First-principles data

GGA-PBEsol run on ScTaPd6 (P4/mmm) finished: atomic volume = 15.1 A^3/atom
HSE06+D3 run on rhombohedral Sc₂Se₃ (#166) finished: atomic volume = 24.5 A^3/atom
r2SCAN+SOC run on orthorhombic RuB (#71) finished: atomic volume = 10.3 A^3/atom
PET-MAD-S 1.6 (machine-learned potential) run on KNaTc2Cl12 (R-3m) finished: atomic volume = 25.8 A^3/atom
SevenNet-l3i5 (machine-learned potential) run on orthorhombic Ba₂CaNi₃Sn₃Ge₆ (#42) finished: atomic volume = 22.0 A^3/atom
r²SCAN run on monoclinic CsCdInP₂ (#12) finished: atomic volume = 31.0 A^3/atom
MEAM (force field) run on tetragonal MnFe₂Ni (#139) finished: atomic volume = 11.8 A^3/atom
GGA-PBEsol run on tetragonal RuCuAl₃ (#107) finished: atomic volume = 13.5 A^3/atom
PET-OMat-S (machine-learned potential) run on monoclinic Ba₄SnPbBi₅ (#6) finished: atomic volume = 39.6 A^3/atom
MACE-MPA-0 (machine-learned potential) run on tetragonal Pd₇In (#139) finished: atomic volume = 16.0 A^3/atom
SevenNet-0 (machine-learned potential) run on Sc3Co2Pd (P4/mmm) finished: atomic volume = 16.3 A^3/atom
r²SCAN run on Sr2YTaO6 (P21/c) finished: atomic volume = 14.1 A^3/atom [experiment: volume 14.04 Å³/atom (293 K, diffraction)]